Calculated properties

Calculations on a 2D sheet of cobalt chloride with GGA-PBE yield an electron affinity of 5.92 eV.
With LDA, we obtain for vacancy-ordered double perovskite cesium hexachloropalladate(IV) (space group Fm-3m) (at the lattice parameters of Cs2PdBr6) a theoretical band gap of 1.42 eV.
With GGA-PBEsol, we obtain for tetragonal Cs2SnBrClI4 (space group I4mm) (remark: doubtful: the gap is so narrow that the bands may be inverted) a hole mass (harmonic mean over directions) of 0.710 m_e.
Calculations on orthorhombic LiNi2SnF9 (space group Cccm) with PBE+U yield a volume of 11.7 Å³/atom.
With LDA (VWN), we obtain for tetragonal Si2CGe (space group P-4m2) a density of states within about 0.2 eV of the Fermi level of 0.209 states/eV per atom.
With GGA-PBEsol, we obtain for trigonal ordered Ga2.5Al0.5N2As (space group P3m1) (under +1.5% shear between [0001] and [1-100]) a mean distance to the nearest neighbour of 2.020 Å, a shortest distance from As to its first shell of neighbours of 2.330 Å and a longest distance from As to its first shell of neighbours of 2.491 Å.
Calculations on CdZnO2 (space group R3m) (+0.5% biaxial strain in the (11-20) plane) with SevenNet-l3i5+D3(BJ) (machine-learned potential) (remark: without LO-TO splitting) yield a top optical phonon of 535 cm-1.
Calculations on orthorhombic ordered Sn0.5Ge0.5O (space group Pmn21) with LDA yield a hole mass (harmonic mean over directions) of 0.617 m_e.
Calculations on rock-salt tin antimonide (space group Fm-3m) (+2% strain along [111], no Poisson relaxation) with GGA-PBE yield an energy relative to the unstrained cell of 1.729 meV/atom.
With LDA (VWN), we obtain for rhombohedral PtCo3SnS2 (space group R-3m) a net moment of 0.35 μB/atom.
Calculations on ZrO2 (space group P42/nmc) with CHGNet 0.3.0 (machine-learned potential) yield a lowest optical phonon at the zone centre (negative if imaginary) of -81.49 cm⁻¹.
Calculations on B2 thallium bromide with PW91 yield a volume of 32.9 Å³/atom. Measurements on it find a volume of 31.52 Å³/atom (diffraction).